Formula	Symmetry	Method	Calculated largest energy gap near the Fermi level [eV]	Calculated E_gap (HOMO-LUMO) [eV]	observed
GaAlO3 (gallium aluminum oxide)	Cm	rev-vdW-DF2	3.080	3.080	GaAlO3 (alloy, R-3c): band gap 6.45 eV (film, XPS energy-loss onset)